orthorhombic W₃ReO₁₂ (tungsten rhenium oxide) in #38 by GGA-PBEsol -> ΔEf -2.06 eV per atom
trigonal W₃TaS₇Se in #156 by LDA (remark: doubtful: it includes the strain energy of another functional's geometry) -> ΔEf -1.16 eV per atom
orthorhombic LGSe in #40 by revPBE (remark: doubtful: it includes the strain energy of another functional's geometry) -> ΔEf -0.88 eV per atom
CoBiVO5 in P-1 by PBE+U -> ΔEf -1.94 eV per atom
Sb2SSeI2 in Pmn21 by PBE+D3(BJ) -> ΔEf -0.51 eV per atom
HfWN2 in P3m1 by PET-OMat-S (machine-learned potential) -> ΔEf -0.62 eV per atom
cubic Pb₂LaNbO₆ (lead lanthanum niobium oxide) in #225 by PBE+rVV10L (remark: doubtful: it includes the strain energy of another functional's geometry) -> ΔEf -2.19 eV per atom
Ga3P2As in Imm2 by MACE-MPA-0 (machine-learned potential) -> ΔEf -0.41 eV per atom
tetragonal WRuGeSi₃ in #99 by SCAN (remark: doubtful: it includes the strain energy of another functional's geometry) -> ΔEf -0.16 eV per atom
trigonal Ag₂Ga₂SSe₃ in #156 by PBE+D3(BJ) -> ΔEf -0.07 eV per atom
rock-salt VC in Fm-3m by PET-MAD-S 1.6 (machine-learned potential) -> ΔEf -0.58 eV per atom [lab value: formation enthalpy = -100.9 kJ/mol (NaCl type)]
rhombohedral Na₂TaNbO₆ (sodium tantalum niobium oxide) in #148 by GGA-PBE (remark: doubtful: it includes the strain energy of another functional's geometry) -> ΔEf -2.60 eV per atom
orthorhombic Ru₂ClBr₅ in #38 by GGA-PBE (remark: doubtful: it includes the strain energy of another functional's geometry) -> ΔEf -0.43 eV per atom
tetragonal LaAuTi₂O₆ (lanthanum gold titanium oxide) in #123 by GGA-PBEsol (remark: doubtful: it includes the strain energy of another functional's geometry) -> ΔEf -2.65 eV per atom
orthorhombic Ti₂RuIrO₈ (titanium ruthenium iridium oxide) in #35 by GGA-PBE -> ΔEf -1.93 eV per atom
hexagonal KZnAs (potassium zinc arsenide) in #194 by r²SCAN (remark: doubtful: it includes the strain energy of another functional's geometry) -> ΔEf -0.61 eV per atom
C11b niobium disilicide by rSCAN (remark: doubtful: it includes the strain energy of another functional's geometry) -> ΔEf -0.41 eV per atom [lab value: NbSi2 (hexagonal, P6222): formation enthalpy = -138.1 kJ/mol (298 K)]
orthorhombic magnesium hafnate in #64 by GGA-PBE -> ΔEf -3.07 eV per atom
orthorhombic Rb₂La₂Sb₂O in #44 by GGA-PBE -> ΔEf -1.18 eV per atom
Al3TaO7 in Cmmm by GGA-PBE -> ΔEf -2.38 eV per atom
trigonal W₂Ti₂SeTe₇ in #156 by r²SCAN (remark: doubtful: it includes the strain energy of another functional's geometry) -> ΔEf -0.41 eV per atom
cubic ScPb₂TaO₆ by r²SCAN -> ΔEf -2.58 eV per atom
trigonal Ge₂Ga₂Te₅ in #164 by LDA (remark: doubtful: it includes the strain energy of another functional's geometry) -> ΔEf -0.12 eV per atom
cubic lanthanum orthoferrite in #221 by PBE+rVV10L (remark: doubtful: it includes the strain energy of another functional's geometry) -> ΔEf -2.46 eV per atom [lab value: LaFeO3 (Pnma): formation enthalpy = -1351 kJ/mol, or -2.801 eV/atom (compiled experimental thermochemistry)]